DFT results

r²SCAN+D3(BJ)-ATM predicts that ZrNb2Cd (space group P42/mmc) has a volume of 19.3 Å³ per atom.

GGA-PBEsol gives NbIrSi (space group F-43m) a volume of 17.0 Å³ per atom. In experiments on NbIrSi (Pnma), the volume is 14.76 Å³/atom (diffraction).

mBEEF gives NdPt2SiGe (space group I4mm) (1 + 1 superlattice) (remark: doubtful: the cell isn't fully relaxed) a volume of 18.0 Å³ per atom.

HSE06+D3(BJ) gives TaNbS4 (space group P3m1) (4 + 4 superlattice) a volume of 17.7 Å³ per atom.

r²SCAN predicts that AgFeCl3I (space group P1) has a volume of 31.4 Å³ per atom.

r²SCAN gives TaNbV2Cr2 (space group Imm2) (1 + 1 superlattice) a volume of 14.3 Å³ per atom.

HSE predicts that ScCu2 (space group Imma) has a volume of 15.8 Å³ per atom.

GGA-PBEsol gives HfPdSi (space group Pnma) a volume of 15.8 Å³ per atom. Experimentally, it has a volume of 16.05 Å³/atom (diffraction).

HSE03 predicts that BaFeCoP2 (space group I-4m2) has a volume of 17.3 Å³ per atom.

PET-OMat-S (machine-learned potential) predicts that VFeNiPt (space group P4/mmm) (1 + 1 superlattice) has a volume of 12.8 Å³ per atom.

SevenNet-l3i5 (machine-learned potential) predicts that Cu3FeSe2S2 (space group Cmm2) (1 + 1 superlattice) has a volume of 20.7 Å³ per atom.

GGA-PBEsol predicts that NiPtAu2Ag4 (space group Pm) (1 + 1 superlattice) has a volume of 15.7 Å³ per atom.

SevenNet-l3i5 (machine-learned potential) predicts that tetragonal barium tungsten oxide has a volume of 17.7 Å³ per atom.

MACE-MPA-0 (machine-learned potential) predicts that Sr2FeCuO4 (space group Amm2) (1 + 1 superlattice) has a volume of 15.1 Å³ per atom.

r²SCAN predicts that Si4N4SO (space group Cm) has a volume of 12.5 Å³ per atom.

GGA-PBEsol gives LaCmBr3Cl3 (space group P-6) (1 + 1 superlattice) a volume of 26.9 Å³ per atom.

PET-OMAD-S (machine-learned potential) gives Ta3Nb3GaPt (space group R-3) (2 + 2 superlattice) a volume of 16.8 Å³ per atom.

GGA-PBEsol gives YLu (space group P-3m1) (4 + 4 superlattice) a volume of 29.3 Å³ per atom.

DFT-LDA predicts that Co4Fe2AlGa (space group Pmmn) (2 + 2 superlattice) has a volume of 10.8 Å³ per atom.

GGA-PBEsol predicts that Y3Sc3Zn2N2 (space group R-3m) (2 + 2 superlattice) has a volume of 18.7 Å³ per atom.

GGA-PBEsol gives Sc2HfIn (space group P4/mmm) a volume of 22.0 Å³ per atom.

SCAN+rVV10 gives 4H-germanium carbide a volume of 11.9 Å³ per atom.

EAM (force field) predicts that AuAg (space group R-3m) has a volume of 16.8 Å³ per atom.

r²SCAN predicts that discandium carbide (Sc2C) (space group P-3m1) has a volume of 18.1 Å³ per atom.